First-principles data

| formula | symmetry | case | method | remark | result | experiment |
|---|---|---|---|---|---|---|
| face-centered cubic Pt | - | - | DFT (r2SCAN) | - | volume 15.3 Å³ per atom | volume = 15.09 Å³/atom (diffraction) |
| hexagonal La₂O₃ | - | (0001) surface plane, 12.1 Å film | DFT (PBEsol) | - | mean distance to the nearest neighbour 2.414 Å; distance between the film's outermost nuclei 10.21 Å; shortest distance between two atoms 2.337 Å | - |
| Cs₃Rb₃Cl₃IBr₂ | Cmm2 | - | PET-OMAD-S (machine-learned potential) | - | bulk modulus 16 GPa | - |
| Y₂TaNbO₈ | C2 | - | DFT (PBEsol) | - | lattice constant a 6.959 Å; lattice constant b 10.90 Å; lattice constant c 5.047 Å; density 6.643 g/cm³; mean distance to the nearest neighbour 1.959 Å; mean distance from Ta to its 4 nearest neighbours 1.910 Å | - |
| HfSeTe | P6̄m2 | Ta_Hf center (next to 6 Te), 25% Ta | rev-vdW-DF2 | - | density of states within about 0.4 eV of the Fermi level 0.533 states/eV per atom | - |
| TiTaC2 | R-3m | (10-10) surface, 4.5 Å film | DFT (PBEsol) | - | mean distance to the nearest neighbour 2.029 Å; distance between the film's outermost nuclei 3.406 Å; shortest distance between two atoms 1.997 Å | - |
| beta-Li3PO4 | Pmn21 | Mn substituting for Li (site 1 of 2), 16.7% Mn | hybrid DFT (HSE06) | - | net spin moment of the cell 4 μB | - |
| Ga₅NP₃As | Imm2 | (100) surface plane, 3.8 Å film | DFT (LDA) | - | electron affinity 4.68 eV | - |
| Bi₂InSbTe₆ | Cm | two-dimensional crystal, 2 layers | PBE+D3(BJ) | doubtful | ionization energy 5.14 eV | - |
| Zr₂CO | P4/mmm | V_Zr× center (next to 4 C and 2 O), 32-atom cell, from the pure elements | DFT (r2SCAN) | - | formation energy 4.01 eV | - |
| L21 ZrCu₂Al | - | (110) surface plane, 6.6 Å film | DFT (PBEsol) | - | surface energy 1.93 J/m² | - |
| PbGeTi2O6 | I4mm | - | PBEsol+U | doubtful: it includes the strain energy of another functional's geometry | energy of mixing from PbTiO3 and GeTiO3 in the P4mm structure -16.58 meV/atom | - |
| MgHgZnTe3 | P3m1 | - | PET-MAD-S 1.6 (machine-learned potential) | - | formation energy -0.61 eV per atom | - |
| MnWO4 | P2/c | (001) surface, 7.5 Å film | DFT (PBE) | doubtful: it includes the strain energy of another functional's geometry | surface energy 1.08 J/m² | - |
| Al4TeSe2S | P3m1 | Sb substituting for Se (site 1 of 2), 1 in 8 | PBE+D3(BJ) | - | substitution energy 2.53 eV | - |
| rock-salt ScS | Fm-3m | P substituting for S, 1 in 16 | DFT (r2SCAN) | - | substitution energy 0.41 eV | - |
| SnTaVS6 | P312 | sheet, 1 layer | PBE+D3(BJ) | - | work function 5.63 eV | - |
| PdAg₂ | Immm | (001) surface plane, 13.0 Å film | DFT (PBE) | - | work function 4.33 eV | - |
| HfZr₃Al₁₂ | Amm2 | - | DFT (r2SCAN) | - | density of states within about 0.4 eV of the Fermi level 0.268 states/eV per atom; energy of mixing from ZrAl3 and HfAl3 in the Fmmm structure 0.216 meV/atom | - |
| RuCuAl4 | R-3m | (11-20) surface, 8.2 Å film | DFT (PBEsol) | - | surface energy 1.51 J/m² | - |
| B1 PbSe | - | (110) surface plane, 4.3 Å film | HSEsol | - | electron affinity 3.12 eV | PbSe (Fm-3m): electron affinity = 4.2 eV |
| rock salt AgCl | - | Mg_Ag center, 25% Mg | DFT (r2SCAN) | - | lattice constant a 5.590 Å; mean distance from the doped site to its 6 nearest neighbours 2.795 Å; change in volume per atom 2.654 % | - |
| PtNiZn₂ | Pmmm | - | optB88-vdW | - | density of states within about 0.2 eV of the Fermi level 0.250 states/eV per atom | - |
| stishovite (SiO2) | P42/mnm | (100) surface, 10.5 Å film | HSE06@PBE | - | electron affinity 3.32 eV | SiO2 (phase not stated): electron affinity = 0.9 eV |